Computed values

DFT-PBEsol gives Be6TeS5 in Cm a volume of 15.4 Å³/atom.
optB88-vdW gives the (001) surface of In in I4/mmm (4.6 Å film) a work function Φ of 3.75 eV. In experiments on In (I4/mmm), the work function is 4.12 eV.
SevenNet-0 (machine-learned potential) gives Sn substituting for Al (site 5 of 5) in WMoAl10 in P312 (1 in 30) a substitution energy E_sub of 1.02 eV.
vdW-DF gives the (11-20) face of Sc2CuGeN4 in P-6m2 (film thickness 8.5 Å) a calculated E_gap of 0.00 eV.
DFT-r2SCAN gives substitutional iron on the nickel site (Fe_Ni) in Pt-Ni-Cu-Al compound PtNiCuAl3 in R3m (1 of 4 replaced) an a-axis lattice constant of 4.060 Å, a c lattice constant of 20.06 Å, a mean dopant–neighbour distance over the 10 closest atoms of 2.733 Å and a relative change in volume per atom of 0.793 %.
DFT-PBEsol predicts that the (11-20) face of ferroelectric lithium tantalate in R3c (film thickness 5.2 Å) has an electron affinity (EA) of 2.39 eV.
DFT-PBEsol predicts that substitutional sulfur on the chlorine site (S_Cl) in potassium tetrachloroplatinate(II) in P4/mmm (1 of 16 replaced) (remark: doubtful: it includes the strain energy of another functional's geometry) has a substitution energy E_sub of 2.00 eV.
DFT-r2SCAN predicts that the (001) face of hafnium zirconium nitride HfZr2N3 in I4/mmm (film thickness 6.9 Å) (remark: doubtful: it includes the strain energy of another functional's geometry) has a γ_surf of 1.65 J m-2.
DFT-PBE predicts that the (010) face of nickel monosilicide in Pmmn (film thickness 16.3 Å) (remark: doubtful: it includes the strain energy of another functional's geometry) has a γ_surf of 1.59 J m-2.
PBE+D3(BJ) gives ordered Hf0.5Ti0.5Br0.5Cl3.5 in P1 a volume of 26.6 Å³/atom.
DFT-PBE gives the neutral silicon vacancy (V_Si) in willemite-II silicon nitride (periodic cell with 28 atoms) a mean outward relaxation of the nearest neighbours around the defect of 0.128 Å and a largest host-atom relaxation distance of 0.158 Å.
DFT (LDA) predicts that the (11-20) surface of h-MgO in P63/mmc (7.0 Å film) (remark: doubtful: it includes the strain energy of another functional's geometry) has a γ_surf of 1.49 J m-2. As measured, MgO (Fm-3m) has a mean surface energy of 1 J/m² (298 K, in vacuum).
DFT (LDA) gives a neutral Se interstitial in Cu2GaAlSe4 in I-4 (40-atom cell) a largest host-atom relaxation distance of 1.298 Å.
DFT-PBE gives the (010) face of rubidium palladium selenide Rb2Pd3Se4 in Fddd (film thickness 11.1 Å) (remark: doubtful: it includes the strain energy of another functional's geometry) a γ_surf of 0.70 J m-2.
DFT-r2SCAN gives the (11-20) face of HgSiN2 in P3m1 (film thickness 6.3 Å) (remark: doubtful: it includes the strain energy of another functional's geometry) a γ_surf of -0.14 J m-2.
DFT-PBE predicts that substitutional indium on the silicon site (In_Si) (site 3 of 3) in Mo2Si3C5 in R3m (1 of 12 replaced) has an a-axis lattice constant of 3.158 Å, a c lattice constant of 40.54 Å, a mean dopant–neighbour distance over the 4 closest atoms of 2.158 Å and a relative change in volume per atom of 2.093 %.
PBEsol+D3(BJ) gives substitutional cadmium on the gallium site (Cd_Ga) in ordered Ga0.25Al0.75P0.75As0.25 in Pmm2 (1 of 4 replaced) (remark: doubtful: it includes the strain energy of another functional's geometry) a substitution energy E_sub of 1.71 eV.
DFT-PBEsol gives Sb4Se3Te3 in P-1 a calculated energy gap between occupied and unoccupied states of 0.108 eV.
r2SCAN+D3(BJ) gives CsPbBrCl2 in P4/mmm (remark: doubtful: it includes the strain energy of another functional's geometry) an E_form of -1.74 eV/atom.
PET-OMat-S (machine-learned potential) gives the (110) face of Mn-Zn-Pd compound MnZnPd2 in Pmmm (film thickness 4.5 Å) a γ_surf of 1.16 J m-2.
DFT-r2SCAN gives a nanosheet of Ta3Se4S2 a work function Φ of 4.86 eV.
DFT-PBE predicts that the (11-20) face of Pt-Cd-Sn compound Pt2CdSn in P-6m2 (film thickness 8.3 Å) (remark: doubtful) has a near-Fermi-level density of states (DOS, window half-width ≈ 0.2 eV) of 0.357 states/eV per atom.
DFT (LDA) predicts that the neutral germanium vacancy (V_Ge) (site 1 of 2) in Si3CGe2 in P3m1 (24-atom supercell, referenced to the pure elements) has an E_form of 1.76 eV.
PBE+D3(BJ) predicts that the (100) face of Li-Mg compound Li2Mg in Cmcm (film thickness 7.3 Å) (remark: doubtful: it includes the strain energy of another functional's geometry) has a γ_surf of 0.80 J m-2.